crystal, symmetry, theory, remark, ΔHf [eV/atom], experiment
ZrNi5Al4, "P4/mmm, no. 123", r2SCAN, -, -0.61, -
Hf3Pt2Se10, "C2/m, no. 12", LDA, doubtful: it includes the strain energy of another functional's geometry, -0.93, -
InYZn, "P-62m, no. 189", PET-OMAD-S (machine-learned potential), -, -0.50, -
IrFe4Ru4, "I4/mmm, no. 139", PBEsol, -, 0.08, -
CaSnO3, "R-3, no. 148", r2SCAN+rVV10, -, -2.56, -
ZnInPS, "R3m, no. 160", vdW-DF2, doubtful: it includes the strain energy of another functional's geometry, -0.51, -
ZrNbTiGe2, Cmmm, SevenNet-0 (machine-learned potential), -, -0.67, -
TiSi3C4, "Cm, no. 8", r2SCAN+D3(BJ)-ATM, -, -0.27, -
Na3Bi, "P-3c1, no. 165", AM05, doubtful: it includes the strain energy of another functional's geometry, -0.35, "Na3Bi (P63/mmc): formation enthalpy = -180 kJ/mol, or -0.46 eV/atom (powder, experimental enthalpy quoted from thermochemical tables)"
TiCuGeSi, P4/nmm, r2SCAN, -, -0.39, -
IrCoGe2, "P4/mmm, no. 123", PBEsol, -, -0.06, -
CoCuCr2O8, "C2/m, no. 12", WC, doubtful: it includes the strain energy of another functional's geometry, -1.43, -
MnNi4Si4Ge2, "C2, no. 5", LDA, doubtful: it includes the strain energy of another functional's geometry, -0.19, -
Ca2SnS2O2, "Pbam, no. 55", r2SCAN, -, -1.97, -
MgZnV2O6, "Amm2, no. 38", TM, -, -2.29, -
CsInBiH, P3m1, HSE06, -, -0.30, -